Calculated properties

## Mg2SrN2(10-12) slab (P-3m1, No. 164)
DFT (r2SCAN) results
surface energy: 1.05 J/m²

## Al4SiC4 (P63cm)
DFT (r2SCAN) results
shear modulus: 135 GPa
Young's modulus: 324 GPa

## Ga3Ti2Zr3(11-22) slab (P63/mcm, No. 193)
r²SCAN+rVV10 results
work function: 3.87 eV

## TiGdNaO4(100) slab (Pbcm, No. 57)
r²SCAN+U results
adsorption energy of H on an anion: 0.92 eV

## NiHg7Rb16F32 (Pmmm, No. 47)
r²SCAN0 results
density: 5.16 g/cm³
energy above competing phases: 7 meV/atom

## CdSiN2 (Pna21, No. 33)
r²SCANh results
theoretical least direct gap: 3.26 eV
theoretical band gap with spin-orbit coupling: 2.72 eV
density: 5.94 g/cm³
energy above competing phases: 19 meV/atom

## CaMg3(CO3)4 (R32)
DFT (r2SCAN) results
volume: 10.1 Å³ per atom
observed: volume 10.20 Å³/atom (diffraction)

## AlNa3Te3 (P21/c, No. 14)
DFT (r2SCAN) results
density: 3.64 g/cm³
energy above competing phases: -19 meV/atom
cohesive energy: 2.93 eV/atom

## Sn2Rh2Ti(101) slab (Pmmn, No. 59)
DFT (r2SCAN) results
work function: 3.83 eV

## NaBiS2 (R-3m), (10-17) surface
DFT (r2SCAN) results
surface energy: 0.38 J/m²

## Sn8CrPb27Te36 (Amm2, No. 38)
r²SCAN+rVV10 results
remark: the magnetic order is undecided
largest atomic moment: 3.81 μB
magnetisation: 0.02 T
lead of parallel spins over the best other order: 0.0 meV per magnetic atom

## V6CoIr (Pm-3), (111) surface
DFT (r2SCAN) results
surface energy: 3.12 J/m²

## beta-MoGe2 (I4/mmm, No. 139)
DFT (r2SCAN) results
net moment: 0.00 μB per atom

## In2CuCa(010) slab (Cmcm, No. 63)
RPBE results
adsorption energy of O by RPBE: -0.94 eV
adsorption energy of CO by RPBE: -0.58 eV
adsorption energy of O less that of CO by RPBE: -0.36 eV

## Ca4ZnO5 (R-3m)
PBEsol ΔSCF, scaled to measurement results
estimated energy of Ce³⁺'s lowest 4f-5d absorption: 2.38 eV

## SnAs3 (R-3m, No. 166)
DFT (r2SCAN) results
shear modulus: 25 GPa
Young's modulus: 62 GPa